According to DFT-PBEsol, a (110)-oriented surface of rock-salt sodium bromide in Fm-3m (16.7 Å slab) has a conduction band minimum below the vacuum level of 2.32 eV. In the lab, NaBr (Fm-3m) shows an electron affinity of 0.4 eV (experimental parameter quoted from the review by Poole et al.). According to optB86b-vdW, the (110) surface of zinc-blende SiGe in F-43m (4.0 Å film, hydrogen-capped) has a conduction band minimum below the vacuum level of 2.99 eV. At the r2SCAN+D3(BJ) level, a 2D form of HfTiS4 in C2/c (2 monolayers) shows a conduction band minimum below the vacuum level of 5.62 eV. According to LDA+SOC, a sheet of 2H-SnS2 in P-3m1 (4 layers) has a conduction band minimum below the vacuum level of 5.53 eV. Experiment gives SnS2 (P-3m1) an electron affinity of 4.16 eV (single crystal, 300 K, slight surface contamination, possible band bending, XPS and IPES). At the r2SCAN+rVV10 level, the (110) surface of zinc-blende AlAs in F-43m (4.1 Å film) shows a conduction band minimum below the vacuum level of 3.67 eV. Experiment gives AlAs (zincblende, F-43m) an electron affinity of 3.5 eV (298 K). According to HSE06@PBE, a (11-20)-oriented surface of InAlPAs in R3m (12.2 Å slab) has a conduction band minimum below the vacuum level of 3.84 eV. At the rSCAN level, the (111) surface of diamond cubic Si in Fd-3m (9.4 Å film, hydrogen-capped) shows a conduction band minimum below the vacuum level of 3.66 eV. According to r2SCAN+rVV10, a 2D form of Sb2Se2Te in R3m (1 layer thick) (remark: doubtful) has a conduction band minimum below the vacuum level of 4.72 eV. At the DFT-HSE06 level, a (110)-oriented surface of B1 cesium chloride (9.7 Å slab) shows a conduction band minimum below the vacuum level of 1.04 eV. At the DFT (LDA) level, a 2D form of WMoS2Se2 in Pm (1 layer thick) (remark: doubtful) shows a conduction band minimum below the vacuum level of 3.83 eV. According to PBEsol+D3(BJ), the (11-20) surface of wurtzite GaP in P63mc (5.8 Å film) has a conduction band minimum below the vacuum level of 4.63 eV. In the lab, GaP (F-43m) shows an electron affinity of 3.8 eV. At the DFT-HSE06 level, a 2D form of Si3H (outermost H replaced by Cl) shows a conduction band minimum below the vacuum level of 4.68 eV. At the rev-vdW-DF2 level, a (10-10)-oriented surface of InScS3 in P6_3/mmc (10.8 Å slab) shows a conduction band minimum below the vacuum level of 5.08 eV. According to DFT-PBEsol, a (100)-oriented surface of InBiGaAlSb4 in I-4 (6.4 Å slab) has a conduction band minimum below the vacuum level of 4.15 eV. At the DFT (LDA) level, a (001)-oriented surface of rock-salt lead sulfide (8.9 Å slab) shows a conduction band minimum below the vacuum level of 3.83 eV. As measured, PbS (Fm-3m) has an electron affinity of 4.6 eV (300 K). According to DFT-PBEsol, a (110)-oriented surface of SiGeO4 in C222_1 (10.0 Å slab) (remark: doubtful: the cells may differ in a second way, such as a distortion that only some of them made, so their differences needn't come from the stated change) has a conduction band minimum below the vacuum level of 4.48 eV.